YCu2Ge2 [#139]
functional: r2SCAN
average volume per atom: 17 Å^3/atom

Ba2YNbO6 [Fm-3m]
functional: r2SCAN
average volume per atom: 15 Å^3/atom
experimental value: volume = 14.99 Å³/atom (diffraction)

SrRhBi [#62]
functional: r2SCAN
average volume per atom: 25 Å^3/atom

Co2AlSi [#225]
functional: r2SCAN
average volume per atom: 11 Å^3/atom

CdI2-type HfS2
functional: rev-vdW-DF2
average volume per atom: 22 Å^3/atom

La24Al7RhO48 [#8]
functional: PBEsol
average volume per atom: 15 Å^3/atom

MgCr2O4 [#227]
functional: r2SCAN+U
average volume per atom: 10 Å^3/atom
experimental value: volume = 10.33 Å³/atom (diffraction)

SrPd4P3 [#123]
functional: r2SCAN
average volume per atom: 17 Å^3/atom

Y30Zr6N36Cl [#1], no spin
functional: r2SCAN
average volume per atom: 14 Å^3/atom

Ti5O [#15]
functional: r2SCAN
average volume per atom: 15 Å^3/atom

ScPdSn [#190]
functional: r2SCAN+rVV10
average volume per atom: 19 Å^3/atom

BaGaN [#129]
functional: r2SCAN
average volume per atom: 22 Å^3/atom

Mg16Sn16SbAs16P15 [C2]
functional: HSEsol
average volume per atom: 26 Å^3/atom

CaY2O4 [#227]
functional: HSE06
average volume per atom: 16 Å^3/atom

Ba3GaN [#62]
functional: r2SCAN
average volume per atom: 33 Å^3/atom

NaGaTe2 [#140]
functional: r2SCAN+rVV10
average volume per atom: 28 Å^3/atom

La8Cu7NbO24 [#221]
functional: r2SCAN+U
average volume per atom: 12 Å^3/atom

MgCd2Te3 [#9]
functional: r2SCAN
average volume per atom: 35 Å^3/atom

NaBaMn4As4 [#65]
functional: r2SCAN
average volume per atom: 22 Å^3/atom

rock-salt InAs
functional: r2SCAN
average volume per atom: 23 Å^3/atom
experimental value: InAs (F-43m): volume = 27.79 Å³/atom (diffraction)

Cu2InS3 [#43]
functional: HSE06
average volume per atom: 20 Å^3/atom

Hf3TaN2 [#63]
functional: r2SCAN
average volume per atom: 15 Å^3/atom

NiZnGa [#131]
functional: r2SCAN
average volume per atom: 15 Å^3/atom

Ca12Bi7ScGe12O48 [#148]
functional: r2SCANh
average volume per atom: 13 Å^3/atom